DFT results

| compound | symmetry | method | cell volume per atom [Å3/atom] | experimental value |
|---|---|---|---|---|
| GaO3V | No. 161 | GGA-PBEsol | 9.9 | - |
| Pt2Si | I4/mmm | HSE | 15.3 | volume 15.49 Å³/atom (diffraction) |